Simulation summary

Ru<sub>4</sub>FeMnHf<sub>2</sub> (space group I4/mmm)
functional: PBEsol+SOC
net magnetic moment μ: 0.90 μB per atom

ScCsGeBr<sub>6</sub> (space group P312), under 4 GPa
functional: r2SCAN meta-GGA
(V − V<sub>0</sub>)/V<sub>0</sub>: -19.75 %

Ag<sub>2</sub>AsPN<sub>4</sub> (space group I-4)
functional: r2SCAN meta-GGA
average high-frequency dielectric constant: 5.992
orientationally averaged refractive index in the long-wavelength limit: 2.448

Lu3GaC (space group Pm-3m)
functional: r2SCAN meta-GGA
E<sub>form</sub>: -0.67 eV per atom

In<sub>2</sub>Nb (space group P4/mmm)
functional: DFT (PBEsol)
bulk modulus K: 103 GPa

ordered TiNiGe<sub>0.5</sub>Si<sub>0.5</sub> (space group R3m)
functional: WC
directional harmonic mean hole mass ⟨1/m<sub>h</sub>*⟩⁻¹: 0.968 m0

CuTa<sub>5</sub> (space group Cmmm)
functional: HSE06 hybrid DFT
computed bandgap: 0.00 eV

HfSrO<sub>3</sub> (space group Imma)
functional: evGW@r2SCAN
computed direct gap E<sub>g</sub>,dir: 6.664 eV
experiment: HfSrO3 (Pnma): band gap 6.1 eV (film, spectroscopic ellipsometry)

RbTl2TaO4 (space group Cm)
functional: HSE06 hybrid DFT
mean distance d<sub>avg</sub> of the 4 nearest atoms from the Rb site: 2.876 Å

HfSi<sub>2</sub>S<sub>6</sub> (space group P-31m)
functional: TASK
computed bandgap: 1.89 eV

Cu<sub>2</sub>GeS<sub>3</sub> (space group P31m)
functional: DFT (PBEsol)
average DOS within approximately ±0.4 eV of the Fermi level: 0.414 states/eV per atom

NiIrSb (space group P4/nmm)
functional: PET-OMat-S (machine-learned potential)
min. optical phonon freq. at Γ (imag. as negative): 46.20 1/cm

Ga<sub>3</sub>PdSc<sub>3</sub>Ge<sub>2</sub> (space group P-62m)
functional: DFT (PBEsol)
bulk modulus K: 104 GPa

triclinic Ag2BeGeTe3Se (space group P1, no. 1), on the lattice of BeAg2SnTe3Se
functional: SCAN+rVV10
computed bandgap: 0.48 eV

NiRuW<sub>2</sub> (space group P4/mmm)
functional: r2SCAN meta-GGA
min. optical phonon freq. at Γ (imag. as negative): 112.7 1/cm

PdRaCl<sub>6</sub> (space group R-3m)
functional: HLE17
directional harmonic mean hole mass ⟨1/m<sub>h</sub>*⟩⁻¹: 2.030 m0

Pt<sub>2</sub>Mo (space group Immm), -1% [010] uniaxial strain
functional: r2SCAN+SOC
average DOS within approximately ±0.2 eV of the Fermi level: 0.603 states/eV per atom
average v<sub>F</sub>: 5.067 10⁵ m/s
strain-induced change in total energy: 1.311 meV atom⁻¹
longitudinal stress in uniaxial tension (+) or compression (−): -2.768 GPa

ordered In<sub>0.75</sub>Al<sub>0.25</sub>Sb<sub>0.75</sub>As<sub>0.25</sub> (space group Pmm2)
functional: MACE-MPA-0 (machine-learned potential)
polycrystalline longitudinal sound velocity: 3.664 km/s
transverse sound velocity v<sub>t</sub> of the polycrystalline aggregate: 1.924 km/s
elastic-constant Debye temperature T<sub>D</sub>: 200.7 K

YLiCl<sub>4</sub> (space group C2/m), +2% [010] uniaxial strain
functional: rVV10
strain-induced change in total energy: 1.420 meV atom⁻¹
longitudinal stress in uniaxial tension (+) or compression (−): 0.907 GPa

anti-ReO3 Cu<sub>3</sub>N, -1.5% [111] uniaxial strain
functional: OFR2
strain-induced change in total energy: 0.591 meV atom⁻¹
longitudinal stress in uniaxial tension (+) or compression (−): -0.830 GPa

ZnO2 (space group Pa-3), -4.5% biaxial strain in the (001) plane, other dimensions held
functional: r2SCAN meta-GGA
remark: without LO-TO splitting
highest-frequency Γ mode without LO–TO splitting: 938 1/cm

ZnBeCd<sub>2</sub>S<sub>2</sub>Se<sub>2</sub> (space group Pm)
functional: DFT (PBEsol)
directional harmonic mean hole mass ⟨1/m<sub>h</sub>*⟩⁻¹: 0.360 m0
Voigt–Reuss–Hill shear modulus: 25.23 GPa
Young's modulus E in the Hill approximation: 66.98 GPa
maximum zone-centre vibrational frequency of the computational cell: 540.5 1/cm
ΔH<sub>mix</sub> relative to CdZnSSe (Pmn21) and CdBeSSe (Pmn21): 5.957 meV atom⁻¹
Hill-averaged Poisson ratio: 0.328

PdPtFeTa (space group I-4m2), -1% biaxial strain parallel to (001)
functional: HSEsol
computed bandgap: 0.00 eV

Cu5Si (space group Cmmm)
functional: r2SCAN+D3(BJ)-ATM
cell volume per atom: 11.4 A^3/atom

zinc blende CoN, under 12 GPa
functional: HISS
cell volume per atom: 8.8 A^3/atom

MgFeNi2C (space group P4/mmm), -1.5% uniaxial strain along [100]
functional: r2SCAN meta-GGA
net magnetic moment μ: 0.39 μB per atom

Pd<sub>5</sub>TiSi<sub>4</sub> (space group P4/mmm)
functional: r2SCAN meta-GGA
average DOS within approximately ±0.2 eV of the Fermi level: 0.475 states/eV per atom
spin polarisation near the Fermi level: 2.85 %
maximum local spin moment: 0.920 Bohr magnetons

KBrCl2 (space group R-3m)
functional: HISS
cell volume per atom: 29.4 A^3/atom

BiMgK (space group P4/nmm), under 4 GPa
functional: GLLB-SC
computed direct gap E<sub>g</sub>,dir: 2.157 eV
experiment: BiMgK (P4/nmm) at ambient pressure: band gap 0.02 eV (single crystal, 5.2 K, scanning tunnelling spectroscopy)

Pb<sub>5</sub>Sn<sub>3</sub>Rh<sub>4</sub> (space group P-43m)
functional: r2SCAN meta-GGA
E<sub>form</sub>: -0.19 eV per atom

Rb2SCl4I2 (space group I4/mmm)
functional: DFT (PBEsol)
remark: doubtful
average high-frequency dielectric constant: 12.07
orientationally averaged refractive index in the long-wavelength limit: 3.475

Ca<sub>3</sub>PF<sub>3</sub> (space group P2<sub>1</sub>/m)
functional: HSE06 hybrid DFT
cell volume per atom: 20.9 A^3/atom